Computed values

- Ir2Hf2Ca (space group I4/mmm, No. 139): MACE-MPA-0 (machine-learned potential) Voigt–Reuss–Hill shear modulus 28.78 GPa, E_Hill 79.43 GPa, single-crystal elastic constant C11 157.4 GPa, single-crystal elastic constant C12 89.66 GPa, single-crystal elastic constant C13 89.07 GPa, single-crystal elastic constant C33 143.3 GPa
- Si2CGe (space group Pmm2), -1.5% uniaxial strain along [010]: optB86b-vdW volume 15.6 Å³/atom
- Ga4Zn2InMgBa2 (space group C222, No. 21), biaxial ε∥ = -1%, (001) plane: TASK (remark: doubtful) N(E) within ~0.2 eV of EF 0.359 states/eV per atom
- AlSiS (space group R-3m, No. 166), biaxial ε∥ = +1.5%, (0001) plane: r2SCAN+rVV10 computed lowest direct band-gap energy E_dir 1.855 eV
- TaLaMg2O6 (space group C2/m, No. 12): MACE-MPA-0 (machine-learned potential) Voigt–Reuss–Hill shear modulus 46.17 GPa, E_Hill 123.4 GPa, isotropic Poisson ratio (VRH) 0.337, speed of sound (longitudinal, polycrystalline) 5.806 km s⁻¹, shear sound speed (polycrystalline) 2.881 km s⁻¹, θD from the mean sound velocity 400.7 K
- In2B5N6P (space group R3m): HSE12s volume 9.1 Å³/atom
- manganese monoxide (MnO) (space group R3m, No. 160), fixed CoO cell: TM computed electronic band gap 0.00 eV; vs observed: unstrained MnO (Fm-3m): band gap = 3.7 eV
- GaNiTa (space group F-43m, No. 216): DFT (r2SCAN) (remark: without LO-TO splitting) ω_max(Γ) 274 cm-1
- Ag2BaSiSe4 (space group I222, No. 23): DFT-PBEsol θD from the mean sound velocity 185.8 K
- PdKRbBr2Cl2 (space group P2/m, No. 10): AM05 K0 12 GPa
- YSc2Rh3Ni3In3 (space group Imm2): DFT (r2SCAN) average nearest-neighbor distance around Y (CN = 8) 2.848 Å
- PdPt2NiV2 (space group Pmm2, No. 25): OFR2 volume 13.4 Å³/atom
- HgSiPH (space group P3m1, No. 156): r2SCAN+rVV10 volume 20.7 Å³/atom
- Cl3F (space group Cmc2_1, No. 36), under 8 GPa: r2SCAN+D3(BJ) lowest ω_opt(Γ) (< 0 if imaginary) -34.46 cm-1
- Al2GaBP4 (space group R3m, No. 160), (0001) biaxial strain, ε∥ = +2.4%, ε⊥ = 0: DFT (r2SCAN) (remark: doubtful) ⟨ε∞⟩ 8.839, polarization-averaged long-wavelength refractive index 2.973
- HfTa3C4 (space group Pmmm, No. 47): SOGGA volume 11.2 Å³/atom
- RuB2 (space group Pmmn), +0.5% biaxial strain in the (100) plane: hybrid DFT (HSE06) (remark: without LO-TO splitting) ω_max(Γ) 851 cm-1
- PbIn2CaI3Br3 (space group P1, No. 1): PET-OMat-S (machine-learned potential) volume 41.9 Å³/atom
- TaGaOCl4 (space group C2): r2SCAN+rVV10 (remark: without LO-TO splitting) ω_max(Γ) 577 cm-1
- Pb2MgSe3 (space group P-3m1, No. 164): PET-OMat-S (machine-learned potential) volume 26.9 Å³/atom
- CdSiPBi (space group I2_12_12_1, No. 24), under uniaxial strain of +1.2% in the [010] direction: DFT (r2SCAN) (remark: without LO-TO splitting) ω_max(Γ) 414 cm-1
- Pd3TeS5 (space group Cm, No. 8): r2SCAN+D3(BJ) average nearest-neighbor distance around Pd (CN = 6) 2.465 Å
- Sn8SSe6Te (space group Cmmm, No. 65): PET-OMAD-S (machine-learned potential) E_form -0.42 eV per atom
- Li3H3I2ClBr3 (space group Cm, No. 8), biaxial ε∥ = +0.5%, (001) plane: hybrid DFT (HSE06) computed electronic band gap 5.13 eV
- 3R-molybdenum(IV) sulfide (space group R3m, No. 160): r2SCAN+D3(BJ) volume 17.8 Å³/atom; vs observed: volume = 17.61 Å³/atom (diffraction)
- SiSnGe2O8 (space group Imm2, No. 44): HSEsol computed lowest direct band-gap energy E_dir 3.801 eV
- InSr2NaI4Br2 (space group P1, No. 1): DFT-PBEsol K0 17 GPa
- AuAgLa2 (space group Amm2, No. 38): revTPSS (remark: doubtful: it includes the strain energy of another functional's geometry) E_form -0.45 eV per atom
- Cd2K2SPo2 (space group C2/m, No. 12): DFT (r2SCAN) volume 35.0 Å³/atom
- Zn2BC2 (space group I4/mmm, No. 139): optB88-vdW volume 10.9 Å³/atom
- Y2NBi (space group P4/nmm, No. 129), biaxial ε∥ = -2%, (110) plane: DFT (r2SCAN) lowest ω_opt(Γ) (< 0 if imaginary) 50.86 cm-1
- NbSc2LiO6 (space group R3, No. 146): DFT-PBEsol (remark: without LO-TO splitting) ω_max(Γ) 720 cm-1